First-principles data

| compound | symmetry | system | method | remark | result | measured |
|---|---|---|---|---|---|---|
| SnGeTe2 | P4/mmm, #123 | - | DFT-PBEsol | doubtful | shear modulus (Hill average) 35.64 GPa; Young's modulus (Hill average) 86.85 GPa; elastic constant C11 96.27 GPa; elastic constant C12 59.97 GPa; elastic constant C13 -0.56 GPa; elastic constant C33 152.7 GPa | - |
| Ge2Sn3 | R-3m, #166 | - | DFT-r2SCAN | doubtful | density of states within about 0.2 eV of the Fermi level 0.035 states/eV per atom | - |
| GaScN2 | P-3m1, #164 | - | optB86b-vdW | doubtful: it includes the strain energy of another functional's geometry | formation energy -1.2 eV/atom | - |
| Ti2PtNiSi4 | Pm, #6 | +0.5% biaxial strain in the (001) plane | DFT (LDA) | - | density of states within about 0.2 eV of the Fermi level 0.317 states/eV per atom; energy relative to the unstrained cell 0.438 meV/atom; mean in-plane stress, positive in tension 1.101 GPa | - |
| B2 PdAl | - | at 5 GPa | DFT (LDA) | - | density of states within about 0.2 eV of the Fermi level 0.311 states/eV per atom; mean Fermi velocity 9.986 10⁵ m/s | - |
| HfTiNbWN4 | P2/m, #10 | - | DFT-PBE | - | volume 11 Å³/atom | - |
| luzonite-type Ga3InN4 | - | - | DFT-PBEsol | - | mean electron effective mass 0.11 m_e | - |
| TaNb4C5 | P-6m2, #187 | - | DFT-PBEsol | - | density of states within about 0.2 eV of the Fermi level 0.795 states/eV per atom | - |
| Sc2InN3 | Immm, #71 | +1.2% biaxial strain in the (001) plane | PET-OMAD-S (machine-learned potential) | without LO-TO splitting | highest zone-center phonon frequency 537 cm-1 | - |
| Fe3CoPdNi | Amm2, #38 | - | DFT-PBE | - | density of states within about 0.2 eV of the Fermi level 0.869 states/eV per atom; spin polarisation near the Fermi level -66.04 %; largest spin moment on one atom 2.852 μB | - |
| SrCaHfTiO6 | F-43m, #216 | - | DFT-PBEsol | - | calculated smallest direct gap 2.467 eV | - |
| In2GaAlN4 | P3m1, #156 | at 3 GPa | DFT-PBE | - | lowest optical phonon at the zone centre (negative if imaginary) 66.90 cm⁻¹ | - |
| WMo2S6 | P3m1, #156 | +2% uniaxial strain along [11-20] | PBE0@PBE | - | calculated smallest direct gap 2.698 eV | - |
| BaSrHf2O6 | P4/mmm, #123 | +2% biaxial strain in the (100) plane, other dimensions held | DFT-PBEsol | - | calculated smallest direct gap 3.714 eV | - |
| MgZn3S2Se2 | Pm | +1.2% shear strain between [001] and [100] | HSE06+D3(BJ) | - | calculated band gap 2.7 eV | - |
| high quartz (silicon(IV) oxide) | - | at 2 GPa | CHGNet 0.3.0 (machine-learned potential) | - | volume 14 Å³/atom | SiO2 (P6222) at ambient pressure: volume 13.23 Å³/atom (diffraction) |
| monoclinic nickel tungsten oxide | - | no spin | DFT-PBEsol | - | energy relative to the ferromagnetic start 428.1 meV per Ni atom | - |
| In4Te2SeS | P3m1 | -1.5% biaxial strain in the (0001) plane | DFT-HSE06 | - | calculated smallest direct gap 0.822 eV | - |
| Ge11C | Cm, #8 | - | DFT-PBE | - | density of states within about 0.4 eV of the Fermi level 0.083 states/eV per atom | - |
| WMoPtSi3 | Amm2, #38 | on the lattice of WMoGeSi3 | DFT-r2SCAN | - | density of states within about 0.2 eV of the Fermi level 0.672 states/eV per atom | - |
| ReMoS2Se2 | Pm, #6 | - | PET-MAD-S 1.6 (machine-learned potential) | doubtful: it includes the strain energy of another functional's geometry | formation energy -0.6 eV/atom | - |
| ZrSnS2Se2 | Cm, #8 | +2.4% biaxial strain in the (100) plane, other dimensions held | r2SCAN+D3(BJ) | - | energy relative to the unstrained cell 11.56 meV/atom; mean in-plane stress, positive in tension 3.027 GPa | - |
| TiTaNbC3 | P3m1 | - | SevenNet-l3i5 (machine-learned potential) | - | volume 11 Å³/atom | - |
| Lu2AgTl | Fm-3m, #225 | at 3 GPa | PET-MAD-S 1.6 (machine-learned potential) | - | volume 23 Å³/atom | - |